With PET-MAD-S 1.6 (machine-learned potential), we obtain for Pb3Cd2Se5 (C2/m) an atomic volume of 26.9 Å³ per atom.
Calculations on zinc-blende GaSb (F-43m) with PBEsol yield an atomic volume of 28.6 Å³ per atom.
Calculations on Sn₄Sb₂BrCl (#10) with MACE-MPA-0 (machine-learned potential) yield an atomic volume of 31.4 Å³ per atom.
Calculations on rhombohedral barium titanate (#160) with optB88-vdW yield an atomic volume of 13.2 Å³ per atom. In the lab, it shows a volume of 12.83 Å³/atom (diffraction).
With BLYP, we obtain for La₂SrO₄ (#63) an atomic volume of 18.4 Å³ per atom.
Calculations on Sn₂S₃Te (#11) with PBE+D3(BJ) yield an atomic volume of 25.0 Å³ per atom.
Calculations on HgPb₂SnSeTe₃ (#6) with PBEsol yield an atomic volume of 30.9 Å³ per atom.
Calculations on LuYB₄C₄ (#83) with PET-MAD-S 1.6 (machine-learned potential) yield an atomic volume of 10.0 Å³ per atom.
With PBE, we obtain for zinc-blende InP (F-43m) an atomic volume of 26.4 Å³ per atom. In the lab, it shows a volume of 25.41 Å³/atom (diffraction).
Calculations on Ge2CSi7 (Cm) with PBE yield an atomic volume of 18.6 Å³ per atom.
With PET-MAD-S 1.6 (machine-learned potential), we obtain for AlGaTi₂ (#47) an atomic volume of 15.8 Å³ per atom.
With MEAM (force field), we obtain for FeCo2 (P-3m1) an atomic volume of 11.4 Å³ per atom.
With MACE-MPA-0 (machine-learned potential), we obtain for ZrGe (Pnma) an atomic volume of 18.9 Å³ per atom.
With r2SCAN+rVV10, we obtain for galena (lead sulfide) (#225) an atomic volume of 26.2 Å³ per atom. In the lab, it shows a volume of 25.98 Å³/atom (200 K, diffraction).
With PBE, we obtain for K₈SbP₅ (#38) an atomic volume of 32.6 Å³ per atom.
With PBEsol, we obtain for LiTlIBr (#160) an atomic volume of 29.7 Å³ per atom.
Calculations on ZnMgSi₂O₆ (#23) with PBEsol yield an atomic volume of 14.1 Å³ per atom.
With PET-MAD-S 1.6 (machine-learned potential), we obtain for GaNbC₂ (#164) an atomic volume of 12.9 Å³ per atom.
Calculations on Pb2GeSi9C12 (P3m1) with GFN1-xTB (tight binding) yield an atomic volume of 12.1 Å³ per atom.
Calculations on AgSbSeTe (#156) with PBE yield an atomic volume of 26.9 Å³ per atom.
With SevenNet-0 (machine-learned potential), we obtain for HfZrMo3W (R3m) an atomic volume of 18.4 Å³ per atom.
Calculations on rock-salt zinc oxide with PBEsol+D3(BJ) yield an atomic volume of 9.5 Å³ per atom. In the lab, ZnO (P63mc) shows a volume of 11.90 Å³/atom (293 K, diffraction).
Calculations on L10 AuPd with LDA yield an atomic volume of 15.3 Å³ per atom.
Calculations on PbAs₂O₆ (#162) with SevenNet-l3i5 (machine-learned potential) yield an atomic volume of 13.3 Å³ per atom.
With PBEsol, we obtain for TiGe₂O₆ (#5) an atomic volume of 15.2 Å³ per atom.
With MACE-MPA-0 (machine-learned potential), we obtain for Cd₃ZnGe₂Si₂O₁₂ (#1) an atomic volume of 9.9 Å³ per atom.
Calculations on AgCu₃Br₄ (#215) with PET-MAD-S 1.6 (machine-learned potential) yield an atomic volume of 24.3 Å³ per atom.
With r2SCAN, we obtain for NiCoB (#69) an atomic volume of 8.6 Å³ per atom.
Calculations on GaAlLu₂B₈ (#38) with PBEsol yield an atomic volume of 9.8 Å³ per atom.
With rigid-ion Morse (force field), we obtain for reidite (zirconium silicate) (#88) an atomic volume of 9.9 Å³ per atom. In experiments on it, the volume is 9.81 Å³/atom (diffraction).
With PBE, we obtain for AlBP₂ (#115) an atomic volume of 16.0 Å³ per atom.
Calculations on Al₄Cd₂Se₇S (#160) with PET-MAD-S 1.6 (machine-learned potential) yield an atomic volume of 22.4 Å³ per atom.